Simulation summary

[OFR2] Hf2InC MAX phase (space group P63/mmc): cell volume per atom = 17 A^3/atom
[PET-OMat-S (machine-learned potential)] CaTiPb2O6 (space group P4mm), +0.75% biaxial strain in the (001) plane (remark: doubtful: it relaxed to a cell whose proportions differ from the given one's by over 8%): cell volume per atom = 15 A^3/atom
[HSE06] BaGe2Te3 (space group P-3m1): cell volume per atom = 32 A^3/atom
[r2SCAN] Ag5Al4 (space group P-1), +1.5% uniaxial strain along [001]: cell volume per atom = 16 A^3/atom
[PBEsol] SnPtS2Te2 (space group Imm2), +2% uniaxial strain along [010]: cell volume per atom = 26 A^3/atom
[r2SCAN] Ti3V2Mn3 (space group Immm): cell volume per atom = 13 A^3/atom
[r2SCAN+D3(BJ)-ATM] cubic copper nitride, -0.8% biaxial strain in the (110) plane: cell volume per atom = 13 A^3/atom; vs expt.: unstrained Cu3N (Pm-3m): volume = 13.87 Å³/atom (diffraction)
[r2SCAN0] Mg3Cd3S4Se2 (space group P3m1): cell volume per atom = 25 A^3/atom
[PBEsol] ordered Sc2P0.5As0.5Bi (space group Imma), C2/m order with 62% unlike pairs: cell volume per atom = 22 A^3/atom
[PBEsol] ordered PtS1.5Te0.5 (space group P-1): cell volume per atom = 20 A^3/atom
[PET-MAD-S 1.6+D3(BJ) (machine-learned potential)] Ga7P2As3Sb2 (space group Cm), at 2 GPa: cell volume per atom = 23 A^3/atom
[MACE-MPA-0 (machine-learned potential)] Pb3STe2 (space group P3m1): cell volume per atom = 41 A^3/atom